First-principles data

[DFT (r2SCAN)] AlCoPtTi (space group No. 216) (remark: not the ground state): net spin moment = 0.50 μB/atom
[M06-SX] NiZrO3 (space group R-3), +1.5% biaxial strain in the (10-10) plane: net spin moment = 0.40 μB/atom
[hybrid DFT (HSE06)] D019 Mn3Ge, under uniaxial strain of -2.25% in the [0001] direction: net spin moment = 3.15 μB/atom [lab value: unstrained Mn3Ge (D0_22, I4/mmm): saturation moment per atom 0.23 μB (298 K, composition Mn3.4Ge)]
[HISS] CuK2F2Br2 (space group No. 12): net spin moment = 0.14 μB/atom
[hybrid DFT (HSE06)] V3GeS8 (space group Immm): net spin moment = 0.25 μB/atom
[DFT (r2SCAN)] Ga2FeMn (space group No. 225): net spin moment = 1.46 μB/atom
[r2SCAN+SOC] FeRuIr6 (space group Cmmm) (remark: not the ground state): net spin moment = 0.45 μB/atom
[DFT (PBEsol)] Ir2Fe5CrN2 (space group No. 139) (remark: doubtful: two programs disagree under PBEsol): net spin moment = 0.95 μB/atom
[PBEsol+SOC] TiAlC2 (space group P3m1), on the lattice of WAlC2: net spin moment = 0.00 μB/atom
[hybrid DFT (HSE06)] Al3Rh2Mn (space group No. 123), biaxial ε_∥ = +1%, (110) plane: net spin moment = 0.53 μB/atom
[LAK] Heusler Co2FeGe (space group No. 225), under uniaxial strain of -1.2% in the [110] direction: net spin moment = 1.50 μB/atom [lab value: unstrained Co2FeGe (Fm-3m): saturation moment per atom 1.427 μB (polycrystal, 1.8 K, VSM)]
[DFT (r2SCAN)] Co3Ni2Rh (space group No. 123): net spin moment = 1.36 μB/atom
[DFT (PBEsol)] Zn2Ca2Eu (space group No. 65): net spin moment = 1.51 μB/atom
[MGGAC] PdNiTcSe6 (space group No. 149) (remark: doubtful: a missing or small moment may come from starting with too little spin, or none): net spin moment = 0.00 μB/atom
[AM05] Zn4W2Ti5Sc (space group No. 139): net spin moment = 0.04 μB/atom
[PBEsol+U] stannite SnCoAg2S4: net spin moment = 0.00 μB/atom